First-principles data

Within DFT (PBEsol), Ta2Ni3Ir (space group R-3m) is found to have a polycrystalline shear modulus in the Voigt-Reuss-Hill approximation of 125.4 GPa, a polycrystalline Young's modulus (Hill) of 325.8 GPa, an elastic stiffness constant C11 of 456.3 GPa, an elastic stiffness constant C12 of 181.1 GPa, an elastic stiffness constant C13 of 192.3 GPa and an elastic stiffness constant C33 of 396.4 GPa.
CoPt4 (space group I4/m) was studied in r2SCAN meta-GGA, where its DOS within ~0.2 eV of E_F equals 0.963 states/eV per atom, its spin polarisation near the Fermi level equals -38.66 % and its largest on-site spin moment equals 2.248 μ_B.
MgPb3S4 (space group P3m1) was studied in EV93, where its conduction-band effective mass equals 0.63 mₑ.
Within DFT (PBEsol), Ru (+1.5% uniaxial deformation along [11-20]) is found to have a DOS within ~0.2 eV of E_F of 0.790 states/eV per atom, an average Fermi velocity of 6.568 10⁵ m/s, a strain energy of 4.848 meV per atom and a uniaxial tensile stress (negative in compression) of 7.555 GPa.
CuAl4Si (space group R-3m) was studied in DFT (PBEsol), where its average volume per atom equals 17 Å³ per atom.
Within DFT (PBEsol), Sr2AlTaO6 (space group R-3) (cell parameters taken from Ca2AlTaO6) (remark: without LO-TO splitting) is found to have an ω_max(Γ) of 917 cm⁻¹.
CrNi3S4 (space group P-43m) was studied in MACE-MPA-0 (machine-learned potential), where its speed of sound (longitudinal, polycrystalline) equals 4.430 km s⁻¹, its polycrystalline transverse sound velocity equals 2.141 km s⁻¹ and its Debye characteristic temperature from elastic data equals 275.8 K.
WAlO4 (space group C2/m) was studied in HSE06 hybrid DFT (remark: without LO-TO splitting), where its ω_max(Γ) equals 909 cm⁻¹.
Sr4Zr3PbO12 (space group P-1) was studied in DFT (PBEsol), where its polycrystalline transverse sound velocity equals 3.584 km s⁻¹ and its Debye characteristic temperature from elastic data equals 494.5 K.
Within r2SCAN meta-GGA, MoPtNi2 (space group Pmm2) (remark: doubtful) is found to have a room-temperature resistivity of 33 μΩ cm.
Within r2SCAN meta-GGA, Ga2SbTeSe3 (space group Cm) is found to have a DOS within ~0.4 eV of E_F of 0.364 states/eV per atom and a frequency of the highest optical mode at Γ in the computed cell of 272.2 cm⁻¹.
MnPb4 (space group Im-3m) was studied in DFT (PBEsol) (remark: without LO-TO splitting), where its ω_max(Γ) equals 177 cm⁻¹.
KNa2VO4 (space group I-42m) (at a pressure of 7.5 GPa) was studied in PET-MAD-S 1.6 (machine-learned potential) (remark: without LO-TO splitting), where its ω_max(Γ) equals 858 cm⁻¹.
Within DFT (PBEsol), Ta3NbRh4In2 (space group Amm2) (+1.6% (010) biaxial strain) (remark: without LO-TO splitting) is found to have an ω_max(Γ) of 239 cm⁻¹.
GaSe (space group C2/m) was studied in r²SCAN+D3(BJ), where its mean bond length at the Ga site for 4-fold coordination equals 2.453 Å.
Bi2Sb2S3Te3 (space group R-3m) (+6.75% shear, axes [1-100] and [0001]) was studied in r²SCAN+D3(BJ), where its average distance from each atom to its closest neighbor equals 2.878 Å, its shortest Te–neighbor distance in the first coordination shell equals 2.940 Å and its distance from Te to its farthest first-shell neighbor equals 3.143 Å.
Within HSE12s, Ba3Mg2Cu2P4 (space group P-3m1) is found to have an average volume per atom of 24 Å³ per atom.
PtO2 (space group P6_3mc) (+2% equibiaxial strain in (0001), other strain components zero) was studied in DFT-LDA, where its computed VBM–CBM gap equals 1.0 eV. Experiment gives PtO2 (P-3m1) a band gap of 1.8 eV (nanostructure, quoted from Jin et al.).
Cs2NaTaTe2Se2 (space group C2) was studied in DFT (PBEsol), where its computed VBM–CBM gap equals 1.6 eV.
Within r2SCAN meta-GGA, Cr2NiPt5 (space group I4/mmm) is found to have a DOS within ~0.4 eV of E_F of 0.945 states/eV per atom, a spin polarisation near the Fermi level of 32.42 %, a frequency of the highest optical mode at Γ in the computed cell of 241.3 cm⁻¹, a largest on-site spin moment of 3.131 μ_B and a mixing energy relative to CrPt3 and CrNi3 in the Pm-3m structure of -33.77 meV per atom.
Within r2SCAN meta-GGA, bct Sn (space group I4/mmm) is found to have a lattice parameter along the a axis of 3.963 Å, a lattice parameter c of 3.451 Å, a theoretical density of 7.276 g/cc and an average distance from each atom to its closest neighbor of 3.291 Å. When Sn (I4/mmm) is measured, a = 3.182, c = 5.831 Å (diffraction). When Sn (white tin, I41/amd) is measured, the density is 7.28 g/cm³ (293 K).
Within r2SCAN meta-GGA, InAl7N5AsP2 (space group Pm) (+2% uniaxial deformation along [010]) is found to have a softest optical mode frequency at q = 0 (negative if unstable) of 80.88 cm⁻¹.
Within mBEEF, CaY4Se7 (space group Cm) is found to have a conduction-band effective mass of 0.58 mₑ.
Within r2SCAN meta-GGA, Na2MgZrS4 (space group P2/m) is found to have an average volume per atom of 20 Å³ per atom.